| Formula | Symmetry | Case | Functional | Remark | Calculated widest band gap in the vicinity of the Fermi level [eV] | Calculated occupied-unoccupied gap [eV] | Total spin moment ms of the cell [Bohr magnetons] | Maximum site-projected spin moment [Bohr magnetons] | measured |
|---|---|---|---|---|---|---|---|---|---|
| LiNiPO4 | Cmcm | Ge substituting for P, 1 in 6 | DFT-HSE06 | doubtful: the run may have ended in a false, metastable or unconverged electronic or spin state | 2.515 | 1.867 | 13 | 2.137 | undoped LiNiPO4 (Pnma): optical gap 5.1 eV (powder, main absorption edge in diffuse reflectance) |